Ca$_{2}$Ni$_{0.75}$Co$_{0.25}$WO$_{6}$ in P2$_{1}$/c, No. 14, random solid solution; r²SCAN+U; ΔH$_{f}$ -2.6 eV per atom
CaNi$_{2}$O$_{3}$(O$_{2}$) in Pmmn, No. 59; r2SCAN; ΔH$_{f}$ -1.4 eV per atom
MoTe$_{2}$ in Cmce, No. 64; r²SCAN+rVV10; ΔH$_{f}$ -0.3 eV per atom [lab value: MoTe2 (P21/m): formation enthalpy = -84 kJ/mol (powder, 298.15 K, quoted from O'Hare and Hope)]
PuBr$_{2}$F in P6$_{3}$/mmc, No. 194; r²SCAN+rVV10; ΔH$_{f}$ -2.7 eV per atom
Sb1.5In0.5S3 in Pnma, random alloy; r²SCAN+rVV10 (remark: The cell didn't keep the structure that is given, since its atoms moved up to 1.0 Å from their sites, the atoms of one kind of site moved 0.91 Å together and it was strained by 12%, so its values are those of a distorted form); ΔH$_{f}$ -0.4 eV per atom
CaV$_{4}$O$_{8}$ in Cm, No. 8; r2SCAN; ΔH$_{f}$ -2.7 eV per atom
SrV$_{3}$O$_{7}$ in Pnma, No. 62; r²SCAN+U; ΔH$_{f}$ -2.7 eV per atom
CaAg$_{0.5}$Pt$_{0.5}$Sb in Pnma, No. 62, random solid solution; r2SCAN; ΔH$_{f}$ -0.9 eV per atom